Crystal & Space group & System & Functional & Result & measured \\
\hline
Al6 Ta1 & C2/m, no. 12 & - & r²SCAN & average volume per atom 16.3 Å³ per atom & - \\
wadsleyite (magnesium orthosilicate) & Imma, no. 74 & - & r²SCANh & calculated bandgap energy 6.49 eV & Mg2SiO4 (forsterite, Pnma): band gap = 8.8 eV \\
S2 W3 & I4/mmm, no. 139 & with the lattice vectors of Nb3S2 & HSE03+SOC & density of states N(E) averaged over approximately E_F ± 0.2 eV 0.749 states/eV per atom & - \\
Fe4 Pd1 Pt1 & F-43m, no. 216 & uniaxial strain ∥ [001]: +2%, transverse dimensions constant & BEEF-vdW & density of states N(E) averaged over approximately E_F ± 0.2 eV 0.733 states/eV per atom; spin polarization ratio near the Fermi energy -7.16 %; largest atomic spin magnetic moment 2.405 μB & - \\
Ag1 Au3 Bi2 In3 & C222_1, no. 20 & with the lattice vectors of Au3AgIn3Sb2 & HSE06 & calculated bandgap energy 0.00 eV & - \\
Li2 Mg1 S4 Si1 & Aem2, no. 39 & - & HSE06 & calculated bandgap energy 0.83 eV & - \\
B1 Sn1 Ta1 Zr1 & P3m1, no. 156 & - & r²SCAN & E_form -0.54 eV atom⁻¹ & - \\
monosilane & C2/c, no. 15 & - & HSE06+D3 & density ρ 0.788 g cm⁻³; average nearest-neighbor distance 1.482 angstrom; lattice parameter β (conventional cell) 118.6 ° & - \\
Cr2AuSe4 & Fd-3m & - & GGA-PBEsol & lowest optical-branch frequency at the BZ center (negative for an imaginary mode) 54.83 cm^-1 & - \\
C6H16O14 & P-1, no. 2 & - & PET-MAD-S 1.6+D3(BJ) (machine-learned potential) & average volume per atom 7.2 Å³ per atom & volume = 7.50 Å³/atom (295 K, diffraction) \\
Hf1 Pt2 & I4/mmm, no. 139 & - & PET-OMAD-S (machine-learned potential) & bulk modulus 203 GPa & - \\
Ge3 Rh1 Ru2 Sc3 & Amm2, no. 38 & - & GGA-PBEsol & density of states N(E) averaged over approximately E_F ± 0.2 eV 0.433 states/eV per atom & - \\
VPd6Au2 & C2/m & - & MACE-MPA-0 (machine-learned potential) & Hill shear modulus 52.78 GPa; Young's modulus E in the Hill approximation 142.0 GPa; Poisson's ratio (Hill) 0.345; v_L (polycrystal) 4.187 km/s; transverse wave speed c_T in a polycrystalline solid 2.038 km/s; Debye characteristic temperature from elastic data 272.1 K & - \\
C5H4N2S2 & P2_1/m, no. 11 & - & r²SCAN+D3(BJ) & average volume per atom 11.8 Å³ per atom & - \\
Sr3Ca3HfO8 & C2/m & -2% uniaxial strain along [001] & HSE06 & calculated minimum direct energy gap 5.500 eV; strain energy 3.362 meV atom⁻¹; stress along the uniaxial loading direction (positive for tension) -3.247 GPa & - \\
Co1 In4 Ni7 & P-6m2, no. 187 & - & r²SCAN & E_form 0.04 eV atom⁻¹ & - \\